{"compound": "Al3PAs2", "space_group": "P3m1", "system": "uniaxial [11-20] strain of -2%", "method": "GGA-PBE", "calculated band gap [eV]": 1.22}
{"compound": "ordered Mg0.5Cd0.5Cu2SiSe4", "space_group": "Pm", "system": "+2% biaxial strain parallel to (001)", "method": "HSE", "calculated band gap [eV]": 1.72}
{"compound": "Ag3Ge", "space_group": "Pm-3m", "method": "MS2", "calculated band gap [eV]": 0.00}
{"compound": "ordered SnS0.25Se1.25Te0.5", "space_group": "P3m1", "system": "+3% biaxial strain parallel to (0001)", "method": "PBE+D3(BJ)", "calculated band gap [eV]": 0.00}
{"compound": "CaLaNi2S6", "space_group": "Fm-3m", "method": "r²SCAN", "calculated band gap [eV]": 0.00}
{"compound": "CuCo7", "space_group": "P4/mmm", "system": "-1.5% biaxial strain in (001), no Poisson relaxation", "method": "GGA-PBE", "calculated band gap [eV]": 0.00}
{"compound": "YScO3", "space_group": "P3m1", "experiment": "YScO3 (amorphous): band gap 6.0 eV (film)", "method": "HSE", "calculated band gap [eV]": 5.37}
{"compound": "AlBiFe2O6", "space_group": "R3", "method": "r2SCAN0", "calculated band gap [eV]": 3.94}
{"compound": "B1 KH", "method": "GLLB-SC", "calculated band gap [eV]": 7.61}
{"compound": "Mg2CdHg3O6", "space_group": "P3m1", "method": "optB88-vdW", "calculated band gap [eV]": 0.00}
{"compound": "ordered Hg0.125Zn0.875Se0.125Te0.875", "space_group": "Pm", "method": "HSE06@PBE", "calculated band gap [eV]": 1.31}
{"compound": "SrSe", "space_group": "Fm-3m", "system": "on the lattice of SrTe", "experiment": "unstrained SrSe (NaCl type, Fm-3m): band gap 3.81 eV (single crystal, 2 K, indirect, X conduction band to Γ valence band)", "method": "HSE06@PBE", "calculated band gap [eV]": 2.92}
{"compound": "InGaAl2N4", "space_group": "P-6m2", "system": "at 2 GPa", "method": "HSE06@PBE", "calculated band gap [eV]": 2.58}
{"compound": "Au2Ag4Cl5Br", "space_group": "P3m1", "method": "PW91", "calculated band gap [eV]": 0.00}
{"compound": "AlGaO3", "space_group": "R-3", "system": "+1.5% biaxial strain parallel to (0001)", "experiment": "AlGaO3 (alloy, R-3c): band gap 6.45 eV (film, XPS energy-loss onset)", "method": "GGA-PBEsol", "calculated band gap [eV]": 3.73}
{"compound": "cubic CaTiO3", "space_group": "Pm-3m", "system": "-1% biaxial strain in the (001) plane", "experiment": "unstrained CaTiO3 (Pnma): band gap 3.2 eV (powder, 295 K, UV-vis absorption)", "method": "GGA-PBEsol", "calculated band gap [eV]": 1.82}